| Crystal | Space group | Case | Functional | Remark | Result | expt. |
|---|---|---|---|---|---|---|
| cadmium lead oxide (CdPbO2) | - | 2D form, biaxial in-plane strain ε = +2% | PBEsol | - | calculated Eg^dir 2.915 eV | - |
| calcium lead titanium oxide (CaPbTi2O6) | I4mm | - | MACE-MPA-0 (machine-learned potential) | without LO-TO splitting | highest-frequency Γ mode without LO–TO splitting 785 cm-1 | - |
| SeI2 | P42/mnm | - | rSCAN | - | effective mass of electrons 0.49 m0 | - |
| neodymium cobalt nickel boride (NdCoNi2B4) | Pm | - | PBE | - | total magnetic moment per atom 0.41 Bohr magnetons per atom | - |
| cadmium manganese titanium oxide (CdMnTi2O6) | R3 | biaxially strained by +1.5% in the (0001) plane | MACE-MPA-0 (machine-learned potential) | - | strain energy Es 5.491 meV/atom; mean biaxial stress (tension positive) 4.954 GPa | - |
| ordered KCl0.5Br0.5 | R-3m | (0001) biaxial strain, ε∥ = +1%, ε⊥ = 0 | HSE06@PBE | - | calculated Eg^dir 5.666 eV | - |
| 1T-palladium ditelluride | - | - | PBEsol | - | V/N 23.9 A^3/atom | volume = 23.90 Å³/atom (113 K, diffraction) |
| antiferrodistortive strontium titanate | - | under uniaxial strain of +2% in the [001] direction | PBEsol | - | lattice parameter along the a axis 5.456 Å; c-axis length 7.965 Å; calculated density 5.139 g/cc; mean distance to the closest neighbouring atom 2.087 Å; smallest first-neighbour distance of oxygen 1.943 Å; distance from O to its farthest first-shell neighbor 1.991 Å | unstrained SrTiO3 (I4/mcm): a = 5.511, c = 7.796 Å (diffraction); unstrained SrTiO3 (Pm-3m): density = 5.12 g/cm³ (293 K) |
| ordered Al0.25In0.75N | Cm | biaxially strained by -0.75% in the (010) plane | LDA | - | directionally averaged hole effective mass (harmonic mean) 0.267 m0; strain energy Es 1.439 meV/atom; mean biaxial stress (tension positive) -2.059 GPa | - |
| indium sodium silver oxide (InNa2AgO2) | I4mm | - | PBE | - | ΔHf -0.86 eV per atom | - |
| cubic cesium lead fluoride | Pm-3m | - | CHGNet 0.3.0 (machine-learned potential) | - | min. optical phonon freq. at Γ (imag. as negative) -104.8 cm-1 | - |
| ordered Mg0.5Zn0.5F2 | I4_1/amd | - | PBE | - | ΔHf -2.77 eV per atom | - |
| iridium vanadium oxide (IrV3O6) | R3m | - | PBE | - | ΔHf -1.55 eV per atom | - |
| rutile tungsten dioxide | - | in the IrO2 lattice | rev-vdW-DF2 | - | density of states within about 0.2 eV of the Fermi energy 0.891 states/eV per atom | - |
| scandium bismuth iron oxide (Sc2BiFeO6) | Cm | - | PET-OMat-S (machine-learned potential) | - | compression modulus 54 GPa | - |
| GeSSe | Pc | - | PBEsol | - | directionally averaged hole effective mass (harmonic mean) 0.508 m0; relative energy E_rel (reference: I212121 ordering) 0.487 meV/atom | - |
| NaFeO2 (sodium ferrite) | C2/m | (100) biaxial strain, ε∥ = +2.4%, ε⊥ = 0 | r²SCAN | - | maximum spin magnetic moment on a single atom 4.091 μ_B | unstrained NaFeO2 (β, Pna21): ordered moment = 4.2 μB (for Fe, 290 K) |
| zinc vanadium nitride (Zn3VN3) | P6_3/mmc | - | WC | - | effective mass of electrons 0.16 m0 | - |
| rock-salt titanium nitride | - | under uniaxial strain of +3% in the [001] direction | PBEsol | - | density of states within about 0.2 eV of the Fermi energy 0.417 states/eV per atom; ⟨vF⟩ 7.083 10⁵ m/s; strain energy Es 12.76 meV/atom; stress along the uniaxial loading direction (positive for tension) 14.91 GPa | - |
| Li5AsO | F-43m | - | MACE-MPA-0 (machine-learned potential) | - | min. optical phonon freq. at Γ (imag. as negative) -160.4 cm-1 | - |
| Mn-Ni compound MnNi3 | Pm-3m | biaxially strained by -1.6% in the (110) plane | MEAM (force field) | - | V/N 11.1 A^3/atom | unstrained MnNi3 (Pm-3m): volume = 11.60 Å³/atom (diffraction) |
| cubic tantalum carbide | - | - | PBE | - | compression modulus 328 GPa | bulk modulus = 330 GPa (298 K, isothermal) |
| PbSnSeTe | R3m | biaxially strained by -3.6% in the (0001) plane | PBE | - | strain energy Es 17.13 meV/atom; mean biaxial stress (tension positive) -2.468 GPa | - |
| platinum cobalt telluride (PtCoTe2) | R-3m | - | PET-OMAD-S (machine-learned potential) | - | V/N 21.6 A^3/atom | - |
| Sn2PtS4Se2 | - | sheet, +1.6% biaxial strain in its plane | r²SCAN | - | IP 6.68 eV | - |
| CsScBr2Cl | P4/mmm | biaxially strained by +2.25% in the (110) plane | rev-vdW-DF2 | - | V/N 30.7 A^3/atom | - |
| GeSe2 (germanium diselenide) | - | 2D form, in the HfSe2 lattice | PBEsol | - | IP 5.98 eV | - |
| HgZn5SeTe5 | P3m1 | - | Stillinger-Weber (force field) | - | c44 19.94 GPa | - |
| tin cadmium bismuth telluride (SnCdBi4Te8) | - | 2D form | r²SCAN | - | mean distance to the closest neighbouring atom 3.016 Å; thickness excluding van der Waals radii 11.49 Å; lattice parameter along the a axis 4.438 Å; length of lattice vector b 7.659 Å; average Cd-site bond length (3 nearest neighbors) 2.761 Å | - |
| 3C-silver | - | under 9 GPa | LDA | - | density of states within about 0.2 eV of the Fermi energy 0.246 states/eV per atom; ⟨vF⟩ 14.65 10⁵ m/s | - |
| strontium scandium niobium oxide (SrSc2NbO6) | R32 | under 4.5 GPa | PBEsol | - | N(EF) 0.597 states/eV per atom | - |
| V2O3 (vanadium sesquioxide) | R-3m | biaxially strained by -0.8% in the (0001) plane | PET-MAD-S 1.6 (machine-learned potential) | - | V/N 18.4 A^3/atom | unstrained V2O3 (R-3c): volume = 9.88 Å³/atom (diffraction) |